Simulation summary

- VReO$_4$ in C2/m: DFT (r2SCAN) bulk modulus 260 GPa
- Hg$_2$BeTe$_3$ in Imm2: DFT (r2SCAN) hydrostatic piezoelectric coefficient 1.19 pC/N, least principal strain coefficient in a field along the polar axis -2.2 pC/N, largest piezoelectric shear coefficient 5.4 pC/N, largest coupling of a shear thickness vibration 0.5 %
- CaGe$_3$ in I4/mmm: isotropic Eliashberg theory in r2SCAN superconducting temperature by isotropic Eliashberg theory 7.0 K; vs experiment: superconducting temperature 6.8 K (on a sample synthesised at high pressure)
- Sr$_2$TmTaO$_6$ in P2$_1$/c: DFT (r2SCAN) volume 14 Å³/atom; vs experiment: volume 13.90 Å³/atom (diffraction)